Simulation summary

DFT (r2SCAN) gives SrCaSb (I4/mmm) a mean static relative permittivity εs of 19.2, an average polar optical phonon energy ħω_po of 18 meV and a ⟨ħω_ph⟩ of 14 meV.

DFT (r2SCAN) gives InGa7As8 (F-43m) a mean static relative permittivity εs of 14.1, an average polar optical phonon energy ħω_po of 34 meV and a ⟨ħω_ph⟩ of 22 meV.

DFT (r2SCAN) predicts that chalcopyrite ZnSiP2 (I-42d) has a mean static relative permittivity εs of 11.2, an average polar optical phonon energy ħω_po of 51 meV and a ⟨ħω_ph⟩ of 36 meV. Experiment gives it a static permittivity of 11.52 (average over crystal directions).

DFT (r2SCAN) gives tetragonal zircon BiVO4 (I41/amd) a mean static relative permittivity εs of 39.2, an average polar optical phonon energy ħω_po of 50 meV and a ⟨ħω_ph⟩ of 43 meV. In the lab, BiVO4 (C2/c) shows a static permittivity of 68 (polycrystal, microwave measurement at 5 GHz).

DFT (r2SCAN) gives Ca3(BO3)2 (R-3c) a mean static relative permittivity εs of 10.2, an average polar optical phonon energy ħω_po of 62 meV and a ⟨ħω_ph⟩ of 59 meV.

DFT (r2SCAN) gives 2H-YCuO2 (P63/mmc) a mean static relative permittivity εs of 10.2, an average polar optical phonon energy ħω_po of 55 meV and a ⟨ħω_ph⟩ of 38 meV.

DFT (r2SCAN) predicts that arsenopyrite-type RhP2 has a mean static relative permittivity εs of 25.1, an average polar optical phonon energy ħω_po of 45 meV and a ⟨ħω_ph⟩ of 38 meV.

DFT (r2SCAN) predicts that post-perovskite CaSnO3 has a mean static relative permittivity εs of 12.5, an average polar optical phonon energy ħω_po of 71 meV and a ⟨ħω_ph⟩ of 43 meV. As measured, CaSnO3 (Pnma) has a static permittivity of 14 (ceramic).

DFT (r2SCAN) gives Ba2ZnTeO6 (Fm-3m) a mean static relative permittivity εs of 18.2, an average polar optical phonon energy ħω_po of 55 meV and a ⟨ħω_ph⟩ of 37 meV.

DFT (r2SCAN) gives Ag3Cu3P2S8 (P1) a mean static relative permittivity εs of 9.6, an average polar optical phonon energy ħω_po of 30 meV and a ⟨ħω_ph⟩ of 26 meV.

DFT (r2SCAN) predicts that scheelite-type CaMoO4 (I41/a) has a mean static relative permittivity εs of 10.9, an average polar optical phonon energy ħω_po of 60 meV and a ⟨ħω_ph⟩ of 47 meV. As measured, CaMoO4 (I41/a) has a static permittivity of 10.8 (ceramic, at microwave frequency).

DFT (r2SCAN) gives Ca3MoO6 (R-3) a mean static relative permittivity εs of 15.4, an average polar optical phonon energy ħω_po of 78 meV and a ⟨ħω_ph⟩ of 43 meV.

DFT (r2SCAN) predicts that MnP4 (Cc) has a mean static relative permittivity εs of 21.9, an average polar optical phonon energy ħω_po of 49 meV and a ⟨ħω_ph⟩ of 42 meV.

DFT (r2SCAN) predicts that Li2In2SiS6 (Cc) has a mean static relative permittivity εs of 8.9, an average polar optical phonon energy ħω_po of 35 meV and a ⟨ħω_ph⟩ of 30 meV.

DFT (r2SCAN) predicts that In3AlP4 (P-43m) has a mean static relative permittivity εs of 11.7, an average polar optical phonon energy ħω_po of 44 meV and a ⟨ħω_ph⟩ of 29 meV.

DFT (r2SCAN) predicts that orthorhombic BeSiN2 has a mean static relative permittivity εs of 8.5, an average polar optical phonon energy ħω_po of 127 meV and a ⟨ħω_ph⟩ of 78 meV.

DFT (r2SCAN) gives Cu2Ga2Te3Se (C2) a mean static relative permittivity εs of 13.1, an average polar optical phonon energy ħω_po of 26 meV and a ⟨ħω_ph⟩ of 17 meV.